When Ti6In2Se (Fm-3m) is calculated with TM, the average volume per atom is 18.6 A^3/atom.

When Zr$_6$AlGaN$_2$ (Amm2) is calculated with PBEsol, the average volume per atom is 16.9 A^3/atom.

We ran r²SCAN on SrAsP2 (P-1) and found that its average volume per atom is 23.7 A^3/atom.

We ran MACE-MPA-0 (machine-learned potential) on TiTaAl$_4$ (Cmcm) and found that its average volume per atom is 15.8 A^3/atom.

We ran EAM (force field) on Co$_3$Ni$_2$Ag$_3$ (Cmmm) and found that its average volume per atom is 13.7 A^3/atom.

We ran SevenNet-0 (machine-learned potential) on AgCu3 (Imma) and found that its average volume per atom is 13.4 A^3/atom.

When La3Ag2NiGa3 (P-62m) is calculated with SevenNet-l3i5 (machine-learned potential), the average volume per atom is 23.3 A^3/atom.

When MnAlGe (I4mm) is calculated with SevenNet-0 (machine-learned potential), the average volume per atom is 13.4 A^3/atom. When MnAlGe (P4/nmm) is measured, the volume is 15.15 Å³/atom (diffraction).

We ran r2SCAN+D3(BJ)-ATM on Rh3Cu7 (C2/m) and found that its average volume per atom is 12.2 A^3/atom.

We ran PET-OMAD-S (machine-learned potential) on CaCuSn (P$\bar{6}$2m) and found that its average volume per atom is 21.0 A^3/atom.

We ran PET-OMat-S (machine-learned potential) on La$_2$Zn$_3$Ag$_5$ (C2) and found that its average volume per atom is 22.0 A^3/atom.

When Co$_4$PtNi$_8$ (C2/m) is calculated with SevenNet-0 (machine-learned potential), the average volume per atom is 11.3 A^3/atom.